DFT results

Calculations on SnCd3Se2Te2 in #99 with rev-vdW-DF2 yield a volume per atom of 26.6 Å3/atom.
With PET-MAD-S 1.6 (machine-learned potential), we obtain for Y2GaPb2As in Amm2 a volume per atom of 25.5 Å3/atom.
With PET-OMat-S (machine-learned potential), we obtain for β′-AgZn in #221 (-0.75% biaxial strain parallel to (001)) a volume per atom of 16.1 Å3/atom. Experiment gives unstrained AgZn (Pm-3m) a volume of 15.72 Å³/atom (diffraction).
With PBE, we obtain for AuCuV2O4 in #187 (at a pressure of 15 GPa) a volume per atom of 10.5 Å3/atom.